| Compound | Symmetry | System | Method | Result | experiment |
|---|---|---|---|---|---|
| Ca2Rh3Al | R-3m, no. 166 | - | r²SCAN | DOS(EF) 0.42 per eV per atom | - |
| Mg4Pd7Pt | P-1, no. 2 | - | r²SCAN | worst-axis ρ0λ 15.7 ×10⁻¹⁶ Ω m² | - |
| WSeS | P-3m1 | - | r2SCAN + spin-orbit coupling | r2SCAN-calculated gap including spin-orbit effects 0.73 eV | WSeS (P3m1): optical gap = 1.84 eV (film, 1 layer, photoluminescence band centre) |
| Ag2PbGeS4 | Ama2 | - | r2SCAN shifted to the HSE06 gap + spin-orbit coupling | na(589 nm) 3.26; nb(589 nm) 3.11; RI at 589 nm (along c) 3.14 | - |
| CsSb4O6I | P6/mmm, no. 191 | - | r2SCAN+rVV10 | conduction-band density-of-states effective mass 1.1 m₀; electron effective density of states (Nc) at 300 K 2.9e+19 per cm³; E_CB2 − E_CB1 0.00 eV; effective mass of holes 0.86 m₀; DOS effective mass m*_DOS (holes) 2.5 m₀; valence-band effective DOS at 300 K 9.8e+19 per cm³ | - |
| Hf2PdPtSn2 | Pm, no. 6 | - | r²SCAN | energy above the ground-state hull 1 meV per atom; cohesive energy (E_coh) 5.77 eV atom⁻¹; theoretical density 11.7 g/cm3; E_form (SOC) -0.928 eV atom⁻¹ | - |
| LaMgAl | P6_3/mmc, no. 194 | - | r²SCAN | mean La Bader volume 26.4 Å^3; mean Mg Bader volume 12.6 Å^3; mean Al Bader volume 40.0 Å^3 | - |
| Gd3RhAu2In3 | P-62m, no. 189 | - | r²SCAN | mean Gd Bader volume 18.2 Å^3; mean Rh Bader volume 22.8 Å^3; mean Au Bader volume 29.1 Å^3; mean In Bader volume 22.8 Å^3 | - |
| Sr12Ga6Al | Im-3 | - | r²SCAN | net magnetization 0.19 Bohr magnetons per atom | - |
| Cm5Ru2O12 | C2/m | 99Ru Mössbauer spectrum | r²SCAN | isomeric shift of ruthenium referred to Ru metal -0.16 mm/s; nuclear quadrupole coupling constant of ruthenium -0.19 mm/s; electric field gradient Vzz at Ru -2.50 ×10²¹ V/m²; EFG asymmetry (Ru) 0.83 | - |
| TlPuSn2Cl8 | P-1 | - | r2SCAN+rVV10 shifted to the HSE06 gap | n∞ 1.87; high-frequency dielectric constant ε∞ 3.49; refractive index at 589 nm 1.91; Δn(λ → ∞) 0.061; birefringence at 589 nm 0.065; Abbe number (νd) 32 | - |
| SrBi2Mo4O16 | C2/c, no. 15 | - | r²SCAN | pressure coefficient of the band gap dE_g/dP -88.4 meV/GPa; calculated bandgap volume deformation potential αV 4.12 eV; calculated slope of the minimum direct gap vs. ln(V/V0) 4.17 eV; bulk modulus under hydrostatic loading 46.6 GPa | - |
| Ba2V5O8(PO4)4 | Cm | - | r2SCAN+U | formation energy per atom -2.61 eV atom⁻¹ | - |
| CsSnH | P21/m | - | r2SCAN+rVV10 | electric field gradient Vzz at Cs -3.02 ×10²¹ V/m²; EFG asymmetry (Cs) 0.65; magnitude of the Cs quadrupole coupling constant 0.251 MHz; highest NQR transition frequency for Cs 0.051 MHz; electric field gradient Vzz at Sn -13.1 ×10²¹ V/m²; EFG asymmetry (Sn) 0.52 | - |
| Li2PtI6 | R-3, no. 148 | - | r2SCAN+rVV10 shifted to the HSE06 gap | n∞ 2.58; high-frequency dielectric constant ε∞ 6.66; refractive index at 589 nm 3.72; Δn(λ → ∞) 0.019; birefringence at 589 nm 0.085; direct absorption edge (α = 1 μm⁻¹) 2.10 eV | - |
| Sc6Ge2AsSe3 | C2/m | - | r²SCAN | spectral reflectance R(λ) at 450 nm 36 %; spectral reflectance R(λ) at 550 nm 39 %; spectral reflectance R(λ) at 633 nm 43 %; spectral reflectance R(λ) at 650 nm 43 % | - |